crystal	space group	functional	volume per atom [A^3/atom]	experiment
ordered NiSi0.5Ge0.5	Pmc2_1	PET-OMat-S (machine-learned potential)	13	-
Li2 N2 Sn1	P-3m1	r2SCAN	10	-
Al1 Cr1 Mo1	I4mm	MACE-MPA-0 (machine-learned potential)	14	-
Cu2 Sc1 Y1	P4/mmm	LDA	18	-
Al5 Ga1 Sb6	Pm	SevenNet-l3i5 (machine-learned potential)	30	-
antiperovskite Sc3InC	Pm-3m	SevenNet-l3i5 (machine-learned potential)	19	-
Ba2ZnO3	C2/c	rigid-ion Morse (force field)	17	volume = 17.36 Å³/atom (diffraction)
gamma-YPS	-	r2SCAN	13	Y2Si2O7 (C2/m): volume = 12.91 Å³/atom (100 K, diffraction)
ordered Na0.5Li0.5NbO3	R3	PBEsol	11	-
H6 Mg2 Os1	Fm-3m	PBEsol	8	-
orthorhombic cupric telluride	-	rev-vdW-DF2	23	volume = 21.37 Å³/atom (diffraction)
PdNi	Pmmn	SevenNet-0 (machine-learned potential)	13	-